First-principles data

Q: What does PBEsol+D4 give for Au2BiCl (R3m) (remark: doubtful: it relaxed to a cell whose proportions differ from the given one's by over 8%)?
A: The density of states within about 0.2 eV of the Fermi level is 0.311 states/eV per atom and the mean Fermi velocity is 5.703 10⁵ m/s.

Task: estimate the PBE+D3(BJ) result for B4N3Sb (Imm2).
Answer: density of states within about 0.2 eV of the Fermi level 0.293 states/eV per atom

Task: estimate the DFT-PBE result for W2Mo (P-3m1) (+1.5% biaxial strain in the (0001) plane) (remark: without LO-TO splitting).
Answer: top optical phonon 213 cm⁻¹

Q: What does DFT-PBEsol give for AgMoO3 (Pm-3m) (remark: without LO-TO splitting)?
A: The top optical phonon is 616 cm⁻¹.

Task: estimate the DFT-PBE result for Cs2PbHgBr6 (P4/mmm) (at p = 1.5 GPa) (remark: doubtful).
Answer: density of states within about 0.2 eV of the Fermi level 0.041 states/eV per atom

Task: estimate the GFN1-xTB (tight binding) result for HfSi5C4Ge2 (Pmm2) ((100) biaxial strain, ε = -0.8%).
Answer: calculated band gap 0.0 eV

Q: What does DFT-PBEsol give for IrMn (C2/m) ((001) biaxial strain, ε = +0.75%)?
A: The volume is 13 Å³ per atom.
When unstrained IrMn (P4/mmm) is measured, the volume is 13.53 Å³/atom (diffraction).

Task: estimate the revPBE result for ordered AlTa0.5Nb0.5S4 (C2) ((001) biaxial strain, ε = +3%) (remark: doubtful).
Answer: hole mass (harmonic mean over directions) 1.224 m_e

Q: What does DFT-HSE06 give for SrCaSn2O6 (Fm-3m) (at 2.5 GPa)?
A: The calculated band gap is 3.6 eV.

Q: What does TPSS give for Al2AsSb (P-4m2)?
A: The volume is 26 Å³ per atom.

Task: estimate the DFT-PBEsol result for cubic Co3O4 (at p = 4.5 GPa).
Answer: largest spin moment on one atom 2.155 μB
In experiments on Co3O4 (normal spinel, Fd-3m) at ambient pressure, the ordered moment is 3.02 μB (for Co).

Task: estimate the revPBE result for ordered Ba0.5Sr0.5TiO3 (P4/mmm) ((100) biaxial strain, ε = -1.2%) (remark: doubtful).
Answer: hole mass (harmonic mean over directions) 1.191 m_e